First-principles data

Crystal & Symmetry & System & expt. & Method & Remark & Result \\
\hline
ZnS & P3m1 & -1% biaxial strain in the (0001) plane & unstrained ZnS (4-layer polytype, P63mc): volume = 19.81 Å³/atom (diffraction) & PET-OMAD-S+D3(BJ) (machine-learned potential) & - & volume 18 Å³ per atom \\
HfZrN$_2$ & P$\bar{6}$m2, #187 & - & - & optB88-vdW & - & formation energy -2.1 eV per atom \\
CdSnO$_3$ & Cm, #8 & - & - & MACE-MPA-0 (machine-learned potential) & - & formation energy -1.5 eV per atom \\
TiSi$_2$O$_6$ & C222, #21 & (001) biaxial strain, ε = -2% & - & DFT-PBEsol & - & energy relative to the unstrained cell 3.991 meV/atom; mean in-plane stress, positive in tension -1.998 GPa \\
WNb$_6$ & Fmmm, #69 & uniaxially strained by +2.4% along [100] & - & GFN1-xTB (tight binding) & - & energy relative to the unstrained cell 3.793 meV/atom; uniaxial stress, positive in tension 2.420 GPa \\
Sc$_2$BiAlO$_6$ & R3, #146 & - & - & DFT-PBE & - & hole mass (harmonic mean over directions) 2.469 m_e \\
KCrAs$_2$S$_7$ & C2, #5 & - & - & mBJ & - & net magnetic moment 0.3 μB per atom \\
K2S3 & Cmc21 & +3% biaxial strain in the (001) plane, other dimensions held & - & HSE06@PBE & - & calculated smallest direct gap 2.399 eV \\
VFeCl6 & - & sheet, on the lattice of VFeBr6 & - & RPBE & - & net magnetic moment 0.4 μB per atom \\
Cr4Sb2O9 & Pbam & - & - & DFT-r2SCAN & - & net magnetic moment 0.8 μB per atom \\
SnSi$_3$O$_8$ & C2, #5 & at p = 9 GPa & - & DFT-PBEsol & - & lattice constant a 6.410 Å; lattice constant b 6.244 Å; lattice constant c 6.751 Å; density 4.068 g/cm³; mean distance to the nearest neighbour 1.651 Å \\
GaSnC$_2$ & R$\bar{3}$m, #166 & at p = 7.5 GPa & - & DFT-PBE & - & lattice constant a 3.224 Å; lattice constant c 15.60 Å; density 7.538 g/cm³; mean distance to the nearest neighbour 2.251 Å; mean distance from the C site to its 6 nearest neighbours 2.271 Å \\
TaVC & P-3m1 & on the lattice of TaNbC & - & DFT-r2SCAN & - & mean distance to the nearest neighbour 2.167 Å; mean distance from the V site to its 3 nearest neighbours 2.114 Å \\
Mg$_2$SO & P4/mmm, #123 & - & - & DFT-r2SCAN & - & calculated band gap 4.0 eV \\
InPd$_6$Au & P4/mmm, #123 & - & - & DFT-PBE & - & density of states within about 0.2 eV of the Fermi level 0.912 states/eV per atom \\
HfScAuGa & F$\bar{4}$3m, #216 & - & - & DFT-PBE & - & volume 19 Å³ per atom \\
MnFe$_2$CoNi$_8$ & P4/mmm, #123 & - & - & PET-OMat-S (machine-learned potential) & - & bulk modulus 161 GPa \\
tetragonal Al$_{2}$GaInN$_{4}$ & P$\bar{4}$2m & uniaxially strained by +0.8% along [001] & - & DFT (LDA) & - & hole mass (harmonic mean over directions) 0.485 m_e \\
GeAsSe & - & freestanding sheet, biaxial in-plane strain ε = +2% & - & DFT (LDA) & - & electron affinity 4.2 eV \\
Sr$_2$RuNbO$_6$ & I4/m, #87 & - & - & DFT-r2SCAN & - & net magnetic moment 0.1 μB per atom \\
Fe$_3$Pt$_2$ & P4/mmm, #123 & FM spin arrangement & - & DFT (LDA) & doubtful: it includes the strain energy of another functional's geometry & formation energy -0.1 eV per atom \\
TaNbN2 & Pmm2 & - & - & DFT-PBE & - & volume 11 Å³ per atom \\
hcp Ru & - & (10$\bar{1}$0) biaxial strain, ε = -2.4% & - & PET-OMat-S (machine-learned potential) & - & lowest optical phonon at the zone centre (negative if imaginary) 205.8 cm⁻¹ \\
MnSnCl$_6$ & R3, #146 & (0001) biaxial strain, ε = +2% & - & rev-vdW-DF2 & - & largest spin moment on one atom 4.405 μB; energy relative to the unstrained cell 2.775 meV/atom; mean in-plane stress, positive in tension 1.079 GPa \\
Ni6Si4P & P21/m & - & - & DFT-PBE & - & largest spin moment on one atom 0.000 μB \\
Pd4SiGe3 & P21/m & at 6 GPa & - & DFT-PBE & - & calculated band gap 0.0 eV \\
BaSrTi$_2$O$_6$ & Amm2, #38 & - & - & DFT-PBE & - & mean electron effective mass 0.75 electron masses \\
Mo$_6$NiS$_8$ & R$\bar{3}$, #148 & at p = 8 GPa & - & DFT (LDA) & - & calculated band gap 0.0 eV \\
bunsenite (NiO) & - & (110) biaxial strain, ε = -0.8% & unstrained NiO (Fm-3m): volume = 9.11 Å³/atom (diffraction) & DFT-PBE & not the ground state & volume 9 Å³ per atom \\
Nb$_6$WC$_2$As$_5$ & P3m1, #156 & - & - & DFT-PBEsol & - & volume 15 Å³ per atom \\
MnZnS$_2$ & Cm, #8 & (001) biaxial strain, ε = +1.5% & - & PET-OMat-S (machine-learned potential) & - & volume 22 Å³ per atom \\
matlockite PbFCl & P4/nmm & - & band gap = 5.2 eV (single crystal, reflection spectroscopy) & DFT-PBE & - & calculated band gap 3.4 eV \\